Simulation summary

PET-MAD-S 1.6 (machine-learned potential) gives Pd3In (space group Pm-3m) a volume per atom of 16.0 Å³ per atom.
r2SCAN gives ordered Cd1.5Hg1.5Zn2BeS6 (space group Cm) a volume per atom of 21.5 Å³ per atom.
PBE predicts that Nb2VN3 (space group Pmn21) has a volume per atom of 10.2 Å³ per atom.
SevenNet-l3i5 (machine-learned potential) predicts that CdZn2SSe2 (space group P3m1) has a volume per atom of 24.5 Å³ per atom.
Experiment gives V2O5 (Pmmn) a volume of 12.80 Å³/atom (292 K, diffraction). PBE+D3(BJ) gives alpha-V2O5 (space group Pmmn) a volume per atom of 12.9 Å³ per atom.
In the lab, HgTe (F-43m) shows a volume of 33.85 Å³/atom (diffraction). PET-MAD-S 1.6+D3(BJ) (machine-learned potential) gives HgTe (space group F-43m) a volume per atom of 34.9 Å³ per atom.
Measurements on SiO2 (P3121) find a volume of 12.56 Å³/atom (diffraction). non-SCC DFTB (tight binding) predicts that silicon(IV) oxide (SiO2) (space group P21) has a volume per atom of 13.9 Å³ per atom.
PBEsol gives Nb3MoCo2 (space group Fmm2) a volume per atom of 14.7 Å³ per atom.
Experiment gives Sc2Ni2Sn (P4/mbm) a volume of 17.00 Å³/atom (diffraction). PBEsol gives Sc2Ni2Sn (space group P4/mbm) a volume per atom of 16.5 Å³ per atom.
r²SCAN+D3(BJ) predicts that KBa (space group Pm-3m) has a volume per atom of 69.9 Å³ per atom.
PBEsol gives Li4ZrTiO6 (space group C2) a volume per atom of 9.2 Å³ per atom.
PET-OMat-S+D3(BJ) (machine-learned potential) gives Hg2ZnTeS2 (space group Imm2) a volume per atom of 26.4 Å³ per atom.
PET-OMAD-S (machine-learned potential) predicts that scheelite-type sodium rhenate(VII) has a volume per atom of 14.0 Å³ per atom.
PBEsol predicts that Sn2Sb2SeTe4 (space group Cm) has a volume per atom of 31.5 Å³ per atom.
MEAM (force field) predicts that Co2Pd (space group P-3m1) has a volume per atom of 12.5 Å³ per atom.
PET-OMat-S (machine-learned potential) gives Sc2NiAl3 (space group P-3m1) a volume per atom of 16.8 Å³ per atom.
PBEsol gives ThCr2Si2-type BaRh2As2 (space group I4/mmm) a volume per atom of 20.9 Å³ per atom.
PBEsol gives YSc4N5 (space group Immm) a volume per atom of 11.8 Å³ per atom.
When ZnIn2S4 (Fd-3m) is measured, the volume is 21.21 Å³/atom (diffraction). PBEsol gives cubic ZnIn2S4 (space group Fd-3m) a volume per atom of 21.1 Å³ per atom.
PBEsol gives Na4CuPdF8 (space group P-1) a volume per atom of 12.8 Å³ per atom.
MACE-MPA-0 (machine-learned potential) gives KNaPt4Se3S3 (space group Cm) a volume per atom of 24.0 Å³ per atom.
MACE-MPA-0 (machine-learned potential) gives CdPdO2 (space group Pmna) a volume per atom of 14.5 Å³ per atom.
r2SCAN gives ordered In0.5Al0.5P0.75As0.25 (space group Cm) a volume per atom of 23.5 Å³ per atom.
In experiments on KInTe2 (I4/mcm), the volume is 33.78 Å³/atom (296 K, diffraction). LDA gives KInTe2 (space group I4/mcm) a volume per atom of 31.4 Å³ per atom.
PET-OMat-S (machine-learned potential) predicts that V4Co4SnSi3 (space group P-43m) has a volume per atom of 14.0 Å³ per atom.
PET-OMat-S (machine-learned potential) predicts that BaTl2 (space group P63/mmc) has a volume per atom of 36.0 Å³ per atom.
In the lab, GaTe (C2/m) shows a volume of 29.94 Å³/atom (diffraction). r²SCAN+D3(BJ) gives hexagonal GaTe (space group P63/mmc) a volume per atom of 30.4 Å³ per atom.
PET-OMat-S+D3(BJ) (machine-learned potential) gives ordered Hf0.75Zr0.25SiS (space group I4mm) a volume per atom of 16.3 Å³ per atom.
PET-OMAD-S (machine-learned potential) gives CoNiGe2 (space group Pmc21) a volume per atom of 12.9 Å³ per atom.
In experiments on In2Te3 (F-43m), the volume is 35.18 Å³/atom (diffraction). LDA gives indium sesquitelluride (In2Te3) (space group Imm2) a volume per atom of 33.7 Å³ per atom.
rigid-ion Morse (force field) predicts that ordered Zr0.25Ti0.75O2 (space group I-42m) has a volume per atom of 11.3 Å³ per atom.
As measured, Li2CuW2O8 (P-1) has a volume of 10.64 Å³/atom (diffraction). PET-OMat-S (machine-learned potential) gives Li2CuW2O8 (space group P-1) a volume per atom of 11.4 Å³ per atom.